With SevenNet-0 (machine-learned potential), we obtain for intermetallic CoPd (P3m1, #156) (+1% biaxial strain parallel to (11$\bar{2}$0)) an average volume per atom of 14 Å³/atom.
With DFT (LDA), we obtain for CoAl3 (Pm-3m) (-1.2% uniaxial strain along [111]) an average volume per atom of 13 Å³/atom.
With PET-OMat-S (machine-learned potential), we obtain for intermetallic TiNbCo$_4$ (F$\bar{4}$3m, #216) an average volume per atom of 12 Å³/atom.
Calculations on Al2 B3 N2 P3 (Cm, #8) with DFT (LDA) yield an average volume per atom of 12 Å³/atom.
Calculations on the lead tin telluride PbSn$_4$Te$_5$ (I4/mmm, #139) (+2% uniaxial strain parallel to [100]) with DFT (PBE) yield an average volume per atom of 34 Å³/atom.
Calculations on Pb2SeTe (P3m1) with AM05 yield an average volume per atom of 40 Å³/atom.
With DFT (r2SCAN), we obtain for CSi9 (I-4) an average volume per atom of 18 Å³/atom.
Calculations on CdHgSTe (P3m1) (+1% biaxial strain in the (0001) plane) with r2SCAN+rVV10 yield an average volume per atom of 30 Å³/atom.
Calculations on B3 In2 N5 (Imm2, #44) with DFT (r2SCAN) yield an average volume per atom of 9 Å³/atom.
Calculations on the copper bismuth oxide CuBiO$_2$ (P3m1, #156) (under an applied pressure of 8 GPa) with MACE-MPA-0 (machine-learned potential) yield an average volume per atom of 15 Å³/atom.
Calculations on Hg2SSe (P-4m2) with PW91 yield an average volume per atom of 29 Å³/atom.
With EAM (force field), we obtain for intermetallic Co$_2$Cu$_3$ (R$\bar{3}$m, #166) an average volume per atom of 12 Å³/atom.
With DFT (PBEsol), we obtain for rutile CrO$_2$ (P4$_2$/mnm, #136) (+1% uniaxial strain parallel to [001]) an average volume per atom of 9 Å³/atom. Experiment gives unstrained CrO2 (P42/mnm) a volume of 9.50 Å³/atom (diffraction).
Calculations on MoAg (Cmmm) (-2.4% uniaxial strain along [100]) with MACE-MPA-0 (machine-learned potential) yield an average volume per atom of 17 Å³/atom.
Calculations on the aluminum nitride AlN with rSCAN yield an average volume per atom of 10 Å³/atom. When it is measured, the volume is 10.43 Å³/atom (diffraction).
With SCC-DFTB (tight binding), we obtain for BC8 C an average volume per atom of 6 Å³/atom. In experiments on C (Fd-3m), the volume is 5.67 Å³/atom (313 K, diffraction).
With DFT (LDA), we obtain for Sc4InN5 (Immm) (-1.6% biaxial strain in the (010) plane) an average volume per atom of 11 Å³/atom.
Calculations on the hafnium cobalt germanide HfCo$_6$Ge$_6$ (P6/mmm, #191) (-2.4% biaxial strain parallel to (0001)) with PET-OMat-S (machine-learned potential) yield an average volume per atom of 13 Å³/atom.
Calculations on L12 TiZn$_3$ (Pm$\bar{3}$m, #221) with WC yield an average volume per atom of 14 Å³/atom. Experiment gives it a volume of 15.20 Å³/atom (diffraction).
Calculations on Mn1 P1 S3 (C2/m, #12) with rev-vdW-DF2 yield an average volume per atom of 20 Å³/atom.
With DFT (LDA), we obtain for rock-salt TiN (Fm-3m) (+0.75% uniaxial strain along [110]) an average volume per atom of 9 Å³/atom. In the lab, unstrained TiN (Fm-3m) shows a volume of 9.51 Å³/atom (diffraction).
Calculations on the palladium nickel germanide PdNiGe$_2$ (P2$_1$/m, #11) with DFT (PBEsol) yield an average volume per atom of 14 Å³/atom.
Calculations on Zn4Se2STe (Pm) (+1.5% biaxial strain in the (010) plane) with Stillinger-Weber (force field) yield an average volume per atom of 24 Å³/atom.
With DFT (PBEsol), we obtain for Ru8GeSi7 (R3) an average volume per atom of 13 Å³/atom.
With PBE+D3(BJ), we obtain for NbSe2Br2 (C2/m) (+3.6% biaxial strain in the (001) plane) an average volume per atom of 26 Å³/atom. In the lab, unstrained NbSe2Br2 (C2/m) shows a volume of 25.58 Å³/atom (293 K, diffraction).
With DFT (LDA), we obtain for Cd2SbBr (P3m1) (at 8 GPa) an average volume per atom of 24 Å³/atom.
With DFT (LDA), we obtain for 1T-SnSe2 (P-3m1) an average volume per atom of 24 Å³/atom. Experimentally, it has a volume of 25.73 Å³/atom (diffraction).
With SevenNet-l3i5 (machine-learned potential), we obtain for the magnesium lanthanum oxide MgLa$_2$O$_4$ (I4/mmm, #139) an average volume per atom of 14 Å³/atom.
Calculations on the lead gallium oxide PbGa$_2$O$_4$ (Ama2, #40) with MACE-MPA-0 (machine-learned potential) yield an average volume per atom of 16 Å³/atom. As measured, it has a volume of 15.07 Å³/atom (diffraction).
Calculations on HfSn3S8 (P-4m2) (at 1.5 GPa) with r2SCAN+D3(BJ) yield an average volume per atom of 22 Å³/atom.
With RPBE, we obtain for double perovskite Ba2CoMoO6 an average volume per atom of 14 Å³/atom. Experimentally, it has a volume of 13.22 Å³/atom (diffraction).
With PET-OMAD-S (machine-learned potential), we obtain for Al3 As2 Ga1 N2 (Fmm2, #42) an average volume per atom of 16 Å³/atom.